First-principles data

We ran GGA-PBEsol on chlorine incorporated on the oxygen sublattice (ClO) in a sheet of YOI (substitution level 1/8) and found that its cell length a is 3.954 Å, its distance between the outermost atomic planes is 6.030 Å, its average distance from the dopant site to its 4 nearest neighbors is 2.519 Å and its relative change in area per atom is 3.171 %.
When zirconium incorporated on the hafnium sublattice (ZrHf) (4-fold site) in tetragonal Hf₃Ge₂ (P4/mbm) (8.33% Zr doping) is calculated with r²SCAN, the cell length a is 7.115 Å, the c-axis lattice parameter is 3.698 Å, the average distance from the dopant site to its 4 nearest neighbors is 2.800 Å and the relative variation of the volume per atom is 0.383 %.
When hexagonal AgCuAl₂O₄ (P6̄m2) is calculated with GGA-PBE, the cell length a is 2.907 Å, the c-axis lattice parameter is 11.91 Å, the volumetric mass density is 5.513 g cm⁻³, the average nearest-neighbor distance is 1.944 Å and the shortest nearest-neighbor distance is 1.892 Å.
We ran GGA-PBEsol on orthorhombic Cs₃Rb₃Cl₃IBr₂ (Cmm2) and found that its cell length a is 5.816 Å, its unit-cell parameter b is 17.47 Å and its c-axis lattice parameter is 8.279 Å.
When gallium incorporated on the aluminum sublattice (GaAl) (next to 12 Al) in tetragonal NiAl₇ (I4/mmm) (14.3% Ga doping) is calculated with GGA-PBEsol, the cell length a is 3.921 Å, the c-axis lattice parameter is 15.65 Å, the average distance from the dopant site to its 12 nearest neighbors is 2.843 Å and the relative variation of the volume per atom is 0.471 %.
When Cl substituting for O (site 4 of 4) in Mg3ZnO4 (Pmm2) (1 in 16) is calculated with GGA-PBEsol, the cell length a is 3.544 Å, the unit-cell parameter b is 4.336 Å, the c-axis lattice parameter is 6.113 Å, the average distance from the dopant site to its 5 nearest neighbors is 2.387 Å and the relative variation of the volume per atom is 5.574 %.
When Ti3Nb2Ru5 (P2/m) is calculated with r²SCAN, the cell length a is 6.933 Å, the unit-cell parameter b is 3.098 Å, the c-axis lattice parameter is 6.972 Å, the volumetric mass density is 9.257 g cm⁻³, the average nearest-neighbor distance is 2.669 Å and the β (conventional cell) is 90.39 degrees.
When rhombohedral In₃GaS₆ (R3) is calculated with GGA-PBE, the cell length a is 6.552 Å, the c-axis lattice parameter is 17.61 Å, the volumetric mass density is 4.616 g cm⁻³, the average nearest-neighbor distance is 2.525 Å and the S–neighbour distance averaged over the 4 closest atoms is 2.623 Å.
We ran PBE+D3(BJ) on bismuth incorporated on the sulfur sublattice (BiS) (site 2 of 6) in trigonal HfZrSnS₆ (P3m1) (substitution level 1/24) and found that its cell length a is 3.629 Å, its c-axis lattice parameter is 17.69 Å, its average distance from the dopant site to its 3 nearest neighbors is 3.001 Å and its relative variation of the volume per atom is 2.114 %.
We ran GGA-PBE on tetragonal HfZrO₄ (I4₁/a) and found that its cell length a is 5.099 Å and its c-axis lattice parameter is 10.51 Å.
We ran GGA-PBEsol on rhombohedral Sc₄GaN₅ (R3̄m) and found that its cell length a is 3.143 Å and its c-axis lattice parameter is 37.99 Å.
We ran GGA-PBEsol on Ga substituting for Si in WGeSi (C2/m) (1 in 12) and found that its cell length a is 8.667 Å, its unit-cell parameter b is 3.261 Å, its c-axis lattice parameter is 6.519 Å, its average distance from the dopant site to its 10 nearest neighbors is 2.690 Å and its relative variation of the volume per atom is 0.464 %.
We ran GGA-PBEsol on Mn substituting for Ti in BaTi2As2O (P4/mmm) (1 in 8) and found that its cell length a is 4.000 Å, its c-axis lattice parameter is 7.215 Å, its average distance from the dopant site to its 2 nearest neighbors is 1.968 Å and its relative variation of the volume per atom is -0.967 %.
We ran GGA-PBEsol on triclinic Ga₃Al₃As₂Sb₄ (P1) and found that its cell length a is 4.231 Å, its unit-cell parameter b is 7.353 Å and its c-axis lattice parameter is 11.20 Å.
When monoclinic HfTiO₄ (P2₁) is calculated with GGA-PBEsol, the cell length a is 4.830 Å, the unit-cell parameter b is 4.922 Å and the c-axis lattice parameter is 5.077 Å.
We ran GGA-PBEsol on trigonal CuFe₅Se₆ (P3̄m1) and found that its cell length a is 3.661 Å and its c-axis lattice parameter is 15.08 Å.
When rhombohedral Sn₂S₃Se (R3̄m) is calculated with r²SCAN, the cell length a is 7.525 Å and the c-axis lattice parameter is 18.03 Å.
We ran GGA-PBEsol on molybdenum incorporated on the niobium sublattice (MoNb) in tetragonal NbAs (I4₁md) (substitution level 1/18) and found that its cell length a is 3.435 Å, its c-axis lattice parameter is 11.57 Å, its average distance from the dopant site to its 6 nearest neighbors is 2.580 Å and its relative variation of the volume per atom is -0.480 %.
We ran GGA-PBE on monoclinic ZnWO₄ and found that its cell length a is 4.739 Å, its unit-cell parameter b is 5.819 Å, its c-axis lattice parameter is 4.978 Å, its volumetric mass density is 7.579 g cm⁻³, its average nearest-neighbor distance is 1.893 Å and its β (conventional cell) is 90.88 degrees. In the lab, it shows a = 4.689 Å (single crystal, 293 K, single-crystal X-ray diffraction, on the paper's own axes) and a density of 7.872 g/cm³ (sanmartinite, X-ray density).
We ran GGA-PBE on tetragonal TiZrO₄ (I4̄m2) and found that its cell length a is 3.919 Å, its c-axis lattice parameter is 10.26 Å, its volumetric mass density is 4.278 g cm⁻³, its average nearest-neighbor distance is 1.999 Å and its Ti–neighbour distance averaged over the 6 closest atoms is 1.993 Å. Experiment gives TiZrO4 (orthorhombic, Pbcn) a density of 5.15 g/cm³ (theoretical density from unit cell).
When CdHgSSe (P3m1) is calculated with DFT-LDA, the cell length a is 4.181 Å, the c-axis lattice parameter is 6.849 Å, the volumetric mass density is 6.790 g cm⁻³, the average nearest-neighbor distance is 2.540 Å and the shortest nearest-neighbor distance is 2.516 Å.
When tantalum incorporated on the rhenium sublattice (TaRe) in tetragonal ReSTe (I4̄m2) (substitution level 1/8) is calculated with GGA-PBE, the cell length a is 7.194 Å, the c-axis lattice parameter is 10.26 Å, the average distance from the dopant site to its 3 nearest neighbors is 2.390 Å and the relative variation of the volume per atom is 1.111 %.
When selenium incorporated on the nitrogen sublattice (SeN) (next to 5 Hf and 1 Zr) in monoclinic Hf₅ZrN₆ (C2/m) (16.7% Se doping) is calculated with GGA-PBEsol, the cell length a is 17.28 Å, the unit-cell parameter b is 3.236 Å, the c-axis lattice parameter is 5.751 Å, the average distance from the dopant site to its 6 nearest neighbors is 2.575 Å and the relative variation of the volume per atom is 11.04 %.
When barium incorporated on the yttrium sublattice (BaY) in rhombohedral YAlO₃ (R3̄c) (12.5% Ba doping) is calculated with GGA-PBE, the cell length a is 5.340 Å, the c-axis lattice parameter is 12.87 Å, the average distance from the dopant site to its 3 nearest neighbors is 2.502 Å and the relative variation of the volume per atom is 2.242 %.
When carbon incorporated on the nitrogen sublattice (CN) (site 5 of 6) in trigonal GaAl₂N₃ (P3m1) (substitution level 1/24) is calculated with GGA-PBE, the cell length a is 3.157 Å, the c-axis lattice parameter is 15.39 Å, the average distance from the dopant site to its 4 nearest neighbors is 1.966 Å and the relative variation of the volume per atom is 0.534 %.
When Hf2S3Se (P3m1) is calculated with r²SCAN+D3(BJ), the cell length a is 3.660 Å and the c-axis lattice parameter is 11.92 Å.
When platinum incorporated on the cobalt sublattice (PtCo) in orthorhombic CoNiSi₂ (Pmmm) (biaxial ε∥ = -3.6% on (100), doping level 1/8) is calculated with GGA-PBEsol, the cell length a is 2.673 Å, the unit-cell parameter b is 3.057 Å, the c-axis lattice parameter is 5.345 Å, the average distance from the dopant site to its 14 nearest neighbors is 2.661 Å and the relative variation of the volume per atom is 2.943 %.
When W substituting for Ta in TaMoSe4 (P-6m2) (1 in 4) is calculated with PBE+D3(BJ), the cell length a is 3.334 Å, the c-axis lattice parameter is 12.63 Å, the average distance from the dopant site to its 6 nearest neighbors is 2.545 Å and the relative variation of the volume per atom is -1.216 %.
When nickel incorporated on the rhodium sublattice (NiRh) in corundum-type Rh₂O₃ (substitution level 1/16) is calculated with GGA-PBEsol, the cell length a is 5.105 Å, the c-axis lattice parameter is 13.80 Å, the average distance from the dopant site to its 6 nearest neighbors is 2.015 Å and the relative variation of the volume per atom is -0.810 %.
We ran r²SCAN on orthorhombic CsCNS (Pnma) and found that its cell length a is 8.055 Å, its unit-cell parameter b is 6.307 Å, its c-axis lattice parameter is 8.411 Å, its volumetric mass density is 2.969 g cm⁻³, its average nearest-neighbor distance is 1.792 Å and its shortest nearest-neighbor distance is 1.180 Å. Experimentally, it has a = 7.978, b = 6.332, c = 8.332 Å (diffraction, on the paper's own axes) and a density of 2.98 g/cm³ (orthorhombic).
We ran r²SCAN on tetragonal CsKF₂ (P4/mmm) and found that its cell length a is 4.067 Å, its c-axis lattice parameter is 5.733 Å, its volumetric mass density is 3.677 g cm⁻³, its average nearest-neighbor distance is 2.867 Å and its shortest nearest-neighbor distance is 2.867 Å.
We ran GGA-PBE on a slab model of the (001) surface of In (thickness t ≈ 13 Å) and found that its cell length a is 3.815 Å, its average nearest-neighbor distance is 3.284 Å and its distance between the outermost atomic planes is 11.31 Å.